First-principles data

formula	space group	case	method	remark	result	observed
BaSrZr2O6	No. 225	(001) biaxial strain, ε = -2.4%	PET-OMAD-S+D3(BJ) (machine-learned potential)	-	average volume per atom 13.6 Å³ per atom	-
LaCoF6	No. 132	-	PBE+U	-	average volume per atom 13.7 Å³ per atom	-
HfVN2F2	No. 6	-	r2SCAN	doubtful: it includes the strain energy of another functional's geometry	heat of formation -2.24 eV/atom	-
SrHfSe6	-	free-standing 2D crystal	PBEsol	doubtful	WF 5.59 eV	-
AgCuAl4	P4/mmm	-	PBEsol	-	theoretical density 4.468 g/cm³; nearest-neighbor distance averaged over all atoms 2.520 Å; cell parameter a 4.122 Å; c-axis length 6.111 Å; Ag-site bond length averaged over the 10 nearest neighbours 2.722 Å	-
TiTaSi2	No. 166	-	PBEsol	-	average volume per atom 16.3 Å³ per atom	-
Li4Fe4As3Bi	No. 99	FM state	AM05	-	heat of formation -0.25 eV/atom	-
HfZr7N8	No. 12	(001) biaxial strain, ε = -2.25%	MACE-MPA-0 (machine-learned potential)	-	average volume per atom 11.9 Å³ per atom	-
Ba2TeSeO6	Pm	-	PBE0@PBE	-	calculated bandgap 5.16 eV	-
TiNi2AuZn2	No. 99	(100) biaxial strain, ε = -2.4%	WC	-	mean density of states in a window of roughly ±0.2 eV centred on EF 0.707 states/eV per atom	-
TiTa2Co9	No. 123	-	PBEsol	-	average volume per atom 11.3 Å³ per atom	-
A15 Mo3Ir	-	-	PBEsol	-	mean density of states in a window of roughly ±0.2 eV centred on EF 1.175 states/eV per atom	-
Al6N5Sb	No. 8	-	MACE-MPA-0 (machine-learned potential)	-	lowest zone-center optical phonon frequency (negative if imaginary) 80.54 cm-1	-
Hf3SiO8	Immm	+1.6% uniaxial strain along [010], other dimensions held	PBE	-	strain-induced change in total energy 3.624 meV per atom; tension-positive uniaxial stress 6.608 GPa	-
InVSi2O6	No. 15	-	PBE+U	-	average volume per atom 12.3 Å³ per atom	-
Fe2Se3O9	No. 176	uniaxial strain ε = -1.5% along [0001]	PBEsol	not the ground state; doubtful	hole effective mass (harmonic mean over directions) 3.576 m0	-
GaAl2As3	No. 156	-	PBEsol	-	average volume per atom 22.9 Å³ per atom	-
YRe2SiC	Cmcm	-0.75% uniaxial strain along [100]	revPBE	-	mean density of states in a window of roughly ±0.2 eV centred on EF 0.444 states/eV per atom	-
Ta2Nb4CN2	C2	-1% uniaxial strain along [001]	PET-OMat-S (machine-learned potential)	-	average volume per atom 13.8 Å³ per atom	-
AuSn2	No. 225	-	PBEsol	-	average volume per atom 25.2 Å³ per atom	AuSn2 (Pbca): volume = 23.72 Å³/atom (diffraction)
HfZr2NbO8	No. 25	(001) biaxial strain, ε = +2%	PBEsol	-	largest Hf–ligand distance in the first coordination shell 2.083 Å; out-of-plane strain normal to (001) -0.826 %	-
Na6Cl5I	Cmmm	+0.5% biaxial strain in the (001) plane	PBEsol	doubtful	hole effective mass (harmonic mean over directions) 1.270 m0	-
GeSn2N4	No. 11	uniaxial strain ε = +3% along [001]	B3LYP	-	calculated bandgap 2.12 eV	-
SnSi5	No. 156	-	PBE	-	heat of formation 0.11 eV/atom	-
Na2ZnSiO4	No. 20	-	MACE-MPA-0 (machine-learned potential)	-	average volume per atom 13.3 Å³ per atom	Na2ZnSiO4 (Pc): volume = 12.51 Å³/atom (diffraction)
CoAgCu2Al6	No. 156	uniaxial strain ε = +0.8% along [0001]	PBEsol	-	average volume per atom 14.9 Å³ per atom	-
K2TaNbO6	No. 123	P = 4 GPa	rev-vdW-DF2	doubtful	hole effective mass (harmonic mean over directions) 1.515 m0	-
CsCdClI2	Pmmm	-	PBE	doubtful	electron effective mass m* 0.26 m0	-
In5P3As2	No. 119	uniaxial strain ε = +0.5% along [100]	PBE	-	c-axis length 30.13 Å; theoretical density 4.888 g/cm³; nearest-neighbor distance averaged over all atoms 2.609 Å; distance from phosphorus to the closest atom in its first coordination shell 2.595 Å; largest P–ligand distance in the first coordination shell 2.601 Å; average lateral strain -0.133 %	-
ScAlN2	No. 12	(010) biaxial strain, ε = -1.6%	B3LYP	-	calculated bandgap 2.29 eV	-
GeSSe	No. 5	-	LDA	-	heat of formation -0.24 eV/atom	-
SnPtS2Se2	P-3m1	-	LAK	-	hole effective mass (harmonic mean over directions) 0.802 m0	-